First-principles data

ScAuF4 in #166 by GGA-PBE -> C11 112.0 GPa, C12 85.70 GPa, C13 66.79 GPa, C33 125.3 GPa, C44 -20.69 GPa
Pb in #229 by GGA-PBE (remark: doubtful: the cell is unstable against strain in DFT) -> C11 24.00 GPa, C12 46.04 GPa, C44 17.05 GPa
GaNi3 in #225 by DFT-LDA (remark: doubtful: the cell is unstable against strain in DFT) -> C11 201.5 GPa, C12 249.7 GPa, C44 152.4 GPa
VIrSr2O6 in #87 by PET-OMat-S (machine-learned potential) -> C11 218.8 GPa, C12 82.09 GPa, C13 137.0 GPa, C33 258.9 GPa, C44 -40.24 GPa
PbCaCd2O4 in P4/mmm by MACE-MPA-0 (machine-learned potential) -> C11 204.9 GPa, C12 128.2 GPa, C13 12.22 GPa, C33 114.8 GPa, C44 -11.33 GPa
fluorite-type ZrH2 by GGA-PBE (remark: doubtful: the cell is unstable against strain in DFT) -> C11 87.08 GPa, C12 157.0 GPa, C44 -33.43 GPa
CoOs in #221, in the FeCo lattice by PET-OMat-S (machine-learned potential) -> C11 391.8 GPa, C12 494.0 GPa, C44 280.2 GPa
In in #225 by PET-OMat-S (machine-learned potential) -> C11 26.83 GPa, C12 38.38 GPa, C44 21.05 GPa
HfGeO4 in #115 by MACE-MPA-0 (machine-learned potential) (remark: doubtful: the cell is unstable against strain in DFT) -> C11 271.6 GPa, C12 268.9 GPa, C13 64.08 GPa, C33 162.6 GPa, C44 -293.6 GPa
NiAl2 in #225 by EAM (force field) -> C11 122.0 GPa, C12 81.53 GPa, C44 -4.32 GPa
ZnF2 in Fm-3m by GGA-PBEsol (remark: doubtful: the cell is unstable against strain in DFT) -> C11 271.8 GPa, C12 62.30 GPa, C44 -1.53 GPa
Sc3BN4 in #166 by GGA-PBE (remark: doubtful: the cell is unstable against strain in DFT) -> C11 80.91 GPa, C12 448.2 GPa, C13 105.4 GPa, C33 437.1 GPa, C44 -40.73 GPa
GaIn3N3As in #156 by GGA-PBEsol (remark: doubtful: the cell is unstable against strain in DFT) -> C11 104.8 GPa, C12 124.3 GPa, C13 80.48 GPa, C33 157.8 GPa, C44 20.09 GPa
face-centered cubic Nb by TPSS (remark: doubtful: the cell is unstable against strain in DFT) -> C11 -20.72 GPa, C12 268.4 GPa, C44 -49.46 GPa
La8Se in #189 by PET-OMAD-S (machine-learned potential) -> C11 28.34 GPa, C12 26.41 GPa, C13 28.69 GPa, C33 40.91 GPa, C44 -5.40 GPa
PbCdS2 in R-3m, on the lattice of PbCdSe2 by GGA-PBE -> C11 52.73 GPa, C12 32.17 GPa, C13 18.98 GPa, C33 65.90 GPa, C44 8.52 GPa
ordered MoGe0.5Sn0.5 in #156 by SevenNet-l3i5 (machine-learned potential) -> C11 102.6 GPa, C12 130.0 GPa, C13 78.73 GPa, C33 149.0 GPa, C44 30.73 GPa
Mg4As2Se in #187 by PET-OMat-S (machine-learned potential) (remark: doubtful: the cell is unstable against strain in DFT) -> C11 66.41 GPa, C12 38.37 GPa, C13 19.02 GPa, C33 76.37 GPa, C44 -0.04 GPa
Bi2AuTl in #123 by GGA-PBE (remark: doubtful: the cell is unstable against strain in DFT) -> C11 46.25 GPa, C12 70.65 GPa, C13 46.73 GPa, C33 55.14 GPa, C44 4.39 GPa
LuScO3 in #156 by MACE-MPA-0 (machine-learned potential) -> C11 268.2 GPa, C12 147.4 GPa, C13 107.9 GPa, C33 190.0 GPa, C44 85.76 GPa
BaSc2Si2 in P4mm by PET-OMAD-S+D3(BJ) (machine-learned potential) -> C11 71.25 GPa, C12 6.20 GPa, C13 27.70 GPa, C33 54.29 GPa, C44 -3.98 GPa
SnCu2GeO6 in #146 by MACE-MPA-0 (machine-learned potential) -> C11 234.4 GPa, C12 155.3 GPa, C13 93.39 GPa, C33 203.0 GPa, C44 -6.20 GPa
CsCl-type IrHf by r²SCAN (remark: doubtful: the cell is unstable against strain in DFT) -> C11 172.6 GPa, C12 242.6 GPa, C44 71.52 GPa
Mg3Sb2 in P-3m1, on the lattice of Mg3Bi2 by LAK -> C11 58.68 GPa, C12 24.79 GPa, C13 8.05 GPa, C33 63.03 GPa, C44 -0.88 GPa
GaB2N2Sb in #156 by PET-OMat-S (machine-learned potential) -> C11 -141.3 GPa, C12 434.5 GPa, C13 90.06 GPa, C33 322.3 GPa, C44 69.71 GPa
α-Hg by r²SCAN (remark: doubtful: the cell is unstable against strain in DFT) -> C11 16.47 GPa, C12 16.31 GPa, C13 11.12 GPa, C33 21.62 GPa, C44 -5.18 GPa [lab value: C11 36 GPa (rhombohedral, single crystal, 83 K), C12 28.9 GPa (rhombohedral, single crystal, 83 K), C13 30.3 GPa (rhombohedral, single crystal, 83 K, adiabatic), C33 50.5 GPa (rhombohedral, single crystal, 83 K, adiabatic), C44 12.9 GPa (rhombohedral, single crystal, 83 K)]
Co in Im-3m by BLYP (remark: doubtful: the cell is unstable against strain in DFT) -> C11 153.6 GPa, C12 191.8 GPa, C44 103.9 GPa
SnNb3 in #221 by PET-OMAD-S (machine-learned potential) (remark: doubtful: the cell is unstable against strain in DFT) -> C11 139.0 GPa, C12 171.6 GPa, C44 87.12 GPa
Nb3YC3 in #187 by PET-OMAD-S (machine-learned potential) (remark: doubtful: it relaxed to a cell whose proportions differ from the given one's by over 8%) -> C11 199.6 GPa, C12 241.9 GPa, C13 117.2 GPa, C33 156.2 GPa, C44 35.68 GPa
In4Ni in #139 by SevenNet-l3i5 (machine-learned potential) -> C11 60.94 GPa, C12 50.80 GPa, C13 36.61 GPa, C33 63.50 GPa, C44 -31.83 GPa
rutile SnO2 in #136 by PBE+D3 -> C11 129.4 GPa, C12 195.7 GPa, C13 121.4 GPa, C33 355.3 GPa, C44 75.00 GPa [lab value: C11 261.7 GPa (single crystal), C12 177.2 GPa (cassiterite (rutile structure), 298 K), C13 155.5 GPa (single crystal), C33 449.6 GPa (single crystal), C44 103.1 GPa (cassiterite (rutile structure), 298 K)]
In2Ni in #139 by SevenNet-0 (machine-learned potential) -> C11 91.02 GPa, C12 82.96 GPa, C13 59.96 GPa, C33 88.22 GPa, C44 -15.23 GPa